Simulation summary

Within MACE-MPA-0+D3(BJ) (machine-learned potential), Zn3Cd3SSe5 (#156) is found to have an isotropic shear modulus μ (Hill approximation) of 16.90 GPa, an aggregate Young's modulus Y (VRH) of 46.05 GPa, an elastic tensor component C11 of 78.63 GPa, an elastic tensor component C12 of 45.38 GPa, an elastic tensor component C13 of 37.10 GPa and an elastic tensor component C33 of 107.7 GPa.
GeSb2SeTe3 (#160) (uniaxial [0001] strain of +2.4%) was studied in DFT (PBEsol) (remark: doubtful), where its electronic DOS in a window of about ±0.2 eV centered on the Fermi energy equals 0.222 states/eV per atom.
TaWN2 (P3m1) (-1.6% biaxial strain in the (0001) plane) was studied in DFT (PBE), where its (0001) out-of-plane strain equals 1.364 %.
Ge2Ga2Te5 (#164) was studied in MACE-MPA-0 (machine-learned potential) (remark: doubtful: it includes the strain energy of another functional's geometry), where its ΔHf equals -0.16 eV atom⁻¹.
Within DFT (PBEsol), ordered Sc0.5In0.5N (#156) (under biaxial strain of +0.75% in the (0001) plane) is found to have a lowest q = 0 optical phonon frequency ν_opt (minus sign if imaginary) of 125.0 cm^-1 and a mean clamped-ion dielectric constant of 7.013.
When Zn2MgO3 (alloy, P63mc) is measured, the band gap is 3.99 eV (film, optical transmission). Within HSE06 hybrid DFT, Zn2MgO3 (#119) (under biaxial strain of +1.2% in the (001) plane) is found to have a calculated band gap Eg of 3.15 eV.
As measured, unstrained Ge3N4 (γ, spinel, Fd-3m) has a density of 6.57 g/cm³. γ-Ge3N4 (Fd-3m) (-1% uniaxial strain along [110]) was studied in DFT (PBE), where its ρ_calc equals 6.356 g/cm3, its mean nearest-neighbour distance equals 1.942 Å, its shortest bond length from Ge to its first coordination sphere equals 1.913 Å, its longest Ge bond length in the first coordination shell equals 2.018 Å and its ⟨ε⊥⟩ equals 0.198 %.
InBPAs (#25) was studied in DFT (PBEsol), where its electronic DOS in a window of about ±0.4 eV centered on the Fermi energy equals 0.138 states/eV per atom and its relative energy vs. Pm ordering equals -2.579 meV per atom.
Mn2PI (#8) (uniaxial [100] strain of -3%) was studied in DFT (PBE), where its largest on-site spin moment equals 3.700 Bohr magnetons, its strain energy equals 4.997 meV per atom and its axial stress under uniaxial loading (tensile positive) equals -2.342 GPa.
Zn4RbAs3 (#123) (under biaxial strain of -0.75% in the (001) plane) was studied in PET-OMat-S (machine-learned potential), where its lowest q = 0 optical phonon frequency ν_opt (minus sign if imaginary) equals 41.71 cm^-1.
Within PBEsol+D3(BJ), Cd2TeSe (P-4m2) is found to have a calculated lowest direct band-gap energy E_dir of 0.603 eV.
Hf3Si3N8 (#146) (uniaxial [1-100] strain of +1.5%) was studied in DFT (PBEsol), where its cell volume per atom equals 11.5 Å³ per atom.
Measurements on AlScO3 (perovskite, Pnma) find a density of 4.28 g/cm³. Within DFT (PBEsol), AlScO3 (#146) (R3 configuration, 71% heteroatomic pairs) is found to have a ρ_calc of 3.995 g/cm3, a mean nearest-neighbour distance of 1.929 Å, a lattice constant a of 5.062 Å and a c lattice constant of 26.95 Å.
Within HSE06@PBE, SnSi2Ge3 (C222) (-2% biaxial strain in the (001) plane) is found to have a calculated band gap Eg of 0.63 eV.
Within r2SCAN meta-GGA, Pt3Pd2RuSi3 (#38) is found to have a calculated band gap Eg of 0.00 eV.
ordered Ge0.75Si0.25O2 (#3) (under biaxial strain of -0.5% in the (001) plane) was studied in r2SCAN meta-GGA, where its strain energy equals 0.859 meV per atom and its mean in-plane stress σ∥ (positive = tensile) equals -2.640 GPa.